Computed values

Q: What does PBE+D3(BJ) give for ordered NbWS0.5Se3.5 (space group P3m1, trigonal) (under an applied pressure of 8 GPa)?
A: The dilatation ΔV/V is -10.21 %.

Task: estimate the PBE result for delafossite CuInO2 (space group R-3m) (+2.25% biaxial strain in the (11-20) plane, other dimensions held).
Answer: lowest zone-centre optic mode frequency (negative when imaginary) 114.6 cm-1

Q: What does PET-OMat-S (machine-learned potential) give for TiWRu3Ni3 (space group Pmm2) (+3% biaxial strain in the (100) plane)?
A: The E(ε) − E(0) is 17.48 meV/atom and the avg. in-plane stress (+ = tension) is 6.630 GPa.

Task: estimate the SevenNet-l3i5 (machine-learned potential) result for GeCSi6 (space group Pm, monoclinic).
Answer: cell volume per atom 18.1 Å^3/atom

Q: What does MACE-MPA-0 (machine-learned potential) give for the barium titanium ruthenium oxide Ba2TiRuO6 (space group P4/mmm, tetragonal)?
A: The cell volume per atom is 13.3 Å^3/atom.

Task: estimate the RPBE result for the ruthenium cobalt palladium silicide RuCo2PdSi8 (space group P4/mmm, tetragonal).
Answer: electronic density of states near the Fermi level (within about 0.4 eV) 0.343 states/eV per atom

Q: What does LDA give for CsCl-type MnPd (remark: not the ground state)?
A: The magnetic moment per atom is 2.16 Bohr magnetons per atom.

Task: estimate the r2SCAN result for the tin zinc oxide SnZnO2 (space group P4mm, tetragonal).
Answer: effective mass of electrons 0.50 m_e

Q: What does PET-OMAD-S (machine-learned potential) give for Mg3Ag2P2S (space group P4/mmm, tetragonal) (remark: without LO-TO splitting)?
A: The highest-frequency Γ mode without LO–TO splitting is 366 cm-1.

Q: What does PBEsol give for the cesium manganese chloride Cs2MnCl6 (space group Fm-3m, cubic)?
A: The density is 3.428 g/cm³, the ⟨dNN⟩ is 2.556 Å, the unit cell dimension a is 10.11 Å and the mean distance d_avg of the 6 nearest atoms from the Mn site is 2.263 Å.
Experimentally, it has a = 10.17 Å (K2PtCl6 type, X-ray powder diffraction).

Task: estimate the PBEsol result for vanadium dioxide (space group Pnma, orthorhombic).
Answer: cell volume per atom 15.6 Å^3/atom
Experiment gives VO2 (P21/c) a volume of 9.79 Å³/atom (diffraction).

Task: estimate the HSE06@PBE result for the lithium magnesium aluminum fluoride LiMgAlF6 (space group P312, trigonal).
Answer: computed E_gap 10.11 eV

Q: What does PBE+D4 give for ordered In0.5Al0.5As0.5Sb0.5 (space group Pmm2, orthorhombic)?
A: The formation energy is -0.16 eV per atom.

Q: What does rVV10 give for the aluminum niobium zirconium hydride AlNbZr2H6 (space group Amm2, orthorhombic) (under an applied pressure of 1.5 GPa)?
A: The electronic density of states near the Fermi level (within about 0.2 eV) is 0.297 states/eV per atom.

Task: estimate the PBEsol result for In3AuSn intermetallic (space group Cm, monoclinic) (-2.4% biaxial strain parallel to (001)).
Answer: longest Sn bond length in the first coordination shell 3.413 Å

Task: estimate the PBEsol+D3(BJ) result for InAl5N6 (space group Cm) (-1.5% uniaxial strain along [100], other dimensions held).
Answer: effective mass of electrons 0.32 m_e

Q: What does PBE give for ordered PbZr0.5Ti0.5O3 (space group I4/m, tetragonal)?
A: The formation energy is -2.39 eV per atom.

Q: What does PBE+D3(BJ) give for ordered Ge0.75Si0.25O2 (space group C2/m, monoclinic)?
A: The hole effective mass (harmonic mean over directions) is 1.279 m_e.

Task: estimate the PBEsol result for Cu3Ti-type Cu3Sn.
Answer: cell volume per atom 13.8 Å^3/atom
Experimentally, Cu3Sn (Pmmn) has a volume of 14.05 Å³/atom (diffraction).

Task: estimate the r2SCAN+rVV10 result for MgGe3Zn2O6 (space group P3m1, trigonal) (remark: doubtful).
Answer: hole effective mass (harmonic mean over directions) 0.991 m_e

Q: What does PET-OMAD-S+D3(BJ) (machine-learned potential) give for the barium lanthanum niobium oxide Ba2LaNbO6 (space group C2/m, monoclinic) (-3% biaxial strain parallel to (100))?
A: The cell volume per atom is 15.2 Å^3/atom.
In the lab, unstrained Ba2LaNbO6 (C2/m) shows a volume of 15.61 Å³/atom (300 K, diffraction).

Q: What does PBEsol give for GeSbCl (space group P3m1) (remark: without LO-TO splitting)?
A: The highest-frequency Γ mode without LO–TO splitting is 209 cm-1.

Q: What does PBEsol give for Cs4SeS4 (space group P-43m, cubic)?
A: The unit cell dimension a is 6.916 Å, the density is 3.708 g/cm³, the ⟨dNN⟩ is 2.871 Å, the minimum first-shell distance around Cs is 3.452 Å and the longest Cs bond length in the first coordination shell is 3.636 Å.

Q: What does PBE give for neodymium monoselenide (space group Fm-3m, cubic) (in the NdTe lattice) (remark: doubtful)?
A: The electronic density of states near the Fermi level (within about 0.2 eV) is 2.840 states/eV per atom.